First-principles data

ZrNbGa (I4/mmm) | BEEF-vdW | DOS within ~0.4 eV of E_F: 0.800 states/eV per atom
Ni₂Si (P-62m) | DFT-PBEsol | DOS within ~0.4 eV of E_F: 0.452 states/eV per atom
Au12AgIn3 (Amm2) | vdW-DF3-opt2 | DOS within ~0.4 eV of E_F: 0.305 states/eV per atom
CrPd₅P (P4/mmm) | TASK | DOS within ~0.4 eV of E_F: 0.559 states/eV per atom | spin polarisation in the vicinity of the Fermi level: 61.99 % | highest spin magnetic moment among all atomic sites: 3.827 μB
Ni8Sn2Sb (Immm) | DFT-HSE06 | DOS within ~0.4 eV of E_F: 0.443 states/eV per atom
VMoMnFeAl (R3m), neutral antisite vanadium on the Al sublattice, 35-atom cell | DFT-PBEsol | DOS within ~0.4 eV of E_F: 0.724 states/eV per atom
WRh₂Al (P4/mmm) | MS-PBEl | DOS within ~0.4 eV of E_F: 0.347 states/eV per atom
ZrAg₅ (P4/mmm) | HISS | DOS within ~0.4 eV of E_F: 0.436 states/eV per atom
SrMg₂ScAu₄ (R-3m) | DFT-PBEsol | DOS within ~0.4 eV of E_F: 0.541 states/eV per atom
L12 Ni₃Fe (Pm-3m) | DFT-PBEsol | DOS within ~0.4 eV of E_F: 0.863 states/eV per atom | spin polarisation in the vicinity of the Fermi level: -58.07 % | highest spin magnetic moment among all atomic sites: 2.876 μB [expt.: ordered moment 2.75 μB (for Fe, neutron diffraction)]
MgSc₂RuC (P4/mmm), neutral Mg monovacancy (VMg), 30-atom cell | DFT-HSE06 | DOS within ~0.4 eV of E_F: 0.272 states/eV per atom
Sr₂CoO₂Br₂ (I4/mmm), O-site N (NO), 1 in 10 | r2SCAN+D3(BJ) | DOS within ~0.4 eV of E_F: 0.062 states/eV per atom | spin polarisation in the vicinity of the Fermi level: -18.99 % | M_tot per cell: 14 μB | highest spin magnetic moment among all atomic sites: 2.487 μB
NbNi2Al3 (P4/mmm), neutral Nb vacancy, 24-atom cell | DFT-HSE06 | DOS within ~0.4 eV of E_F: 0.313 states/eV per atom
Zr₂TaSe₅Te (P1), neutral interstitial Ta (Taᵢ), 36-atom cell | HSE06+D3(BJ) | DOS within ~0.4 eV of E_F: 0.315 states/eV per atom
SrRhGeSi₂ (I4mm), Si-site As (AsSi), 1 in 10 | vdW-DF3-opt1 | DOS within ~0.4 eV of E_F: 0.355 states/eV per atom
VNi₆In (P4/mmm), neutral In monovacancy (v_{In}), 32-atom cell | DFT-PBEsol | DOS within ~0.4 eV of E_F: 0.962 states/eV per atom
BaMg₂AgGe (I4mm), Ge-site Si (SiGe), 1 in 5 | DFT-r2SCAN | DOS within ~0.4 eV of E_F: 0.418 states/eV per atom
LaMnAl₃ (R-3m), Mn-site Mg (MgMn), 1 in 7 | DFT-PBEsol (remark: doubtful: the average over energy may be far from the value at the Fermi level itself, and can even change the other way) | DOS within ~0.4 eV of E_F: 0.356 states/eV per atom
FeNi₂O₄ (Fd-3m), Ni-site Mg (MgNi), 25% Mg | TPSS | DOS within ~0.4 eV of E_F: 0.571 states/eV per atom | spin polarisation in the vicinity of the Fermi level: -2.38 % | M_tot per cell: 11.05 μB | highest spin magnetic moment among all atomic sites: 3.629 μB
Au2Cu (I4/mmm) | DFT-HSE06 (remark: doubtful: the cells may differ in a second way, such as a distortion that only some of them made, so their differences needn't come from the stated change) | DOS within ~0.4 eV of E_F: 0.235 states/eV per atom
CaLa₂Bi₉ (P4/mmm) | DFT-PBEsol | DOS within ~0.4 eV of E_F: 0.529 states/eV per atom
Ca₂RhPdSn₄ (Amm2), neutral antisite Rh on the Sn sublattice (RhSn) (next to 5 Ca, 2 Pd, 1 Rh and 4 Sn), 32-atom cell | MS-PBEl | DOS within ~0.4 eV of E_F: 0.419 states/eV per atom
Ti₃WMo₂B₄ (Amm2), neutral antisite Mo on the Ti sublattice (MoTi) (10-fold site), 30-atom cell | DFT-HSE06 | DOS within ~0.4 eV of E_F: 0.222 states/eV per atom
TaMo3S7Se (P3m1), neutral Se-on-S antisite (site 3 of 7), 48-atom cell | r2SCAN+D3(BJ) | DOS within ~0.4 eV of E_F: 0.182 states/eV per atom